Cu3Zn2O5 in #166 / MACE-MPA-0 (machine-learned potential) / atomic volume 9.9 A^3/atom
YLuO3 in R-3c / PBE (remark: without LO-TO splitting) / highest phonon wavenumber at q = 0 (without LO–TO splitting) 626 cm⁻¹
SnTiSe2Te2 in #156 / LDA (remark: doubtful: it relaxed to a cell whose proportions differ from the given one's by over 8%) / atomic volume 24.2 A^3/atom
niobium monophosphide (NbP) in #109 / r2SCAN / wavenumber of the lowest-lying optical phonon at the Brillouin zone centre (negative if imaginary) 180.3 cm⁻¹
Eu2SrPBi in P4/mmm, on the lattice of Ba2SrPBi / PBE / max. atomic spin moment ms 6.643 μ_B
ordered Ge0.5Si0.5O2 in #173, at 3 GPa / rigid-ion Morse (force field) / atomic volume 17.1 A^3/atom
ordered Mg0.25Zn0.75O in #25, -2% biaxial strain in the (001) plane / rigid-ion Morse (force field) / wavenumber of the lowest-lying optical phonon at the Brillouin zone centre (negative if imaginary) 84.48 cm⁻¹
Cu2MgSiO4 in #164 / PBEsol / calculated energy band gap 0.00 eV
YHF2 in #123 / MS2 / atomic volume 20.0 A^3/atom
GeGaInTe4 in I-4m2 / PBEsol / E_form -0.08 eV per atom
rhenium ditelluride (ReTe2), ultrathin sheet / PBEsol / work function Φ 3.13 eV
Y3ReB7 in #63, -0.8% biaxial strain in the (001) plane / PBEsol / atomic volume 11.5 A^3/atom [measured: unstrained Y3ReB7 (Cmcm): volume = 11.86 Å³/atom (diffraction)]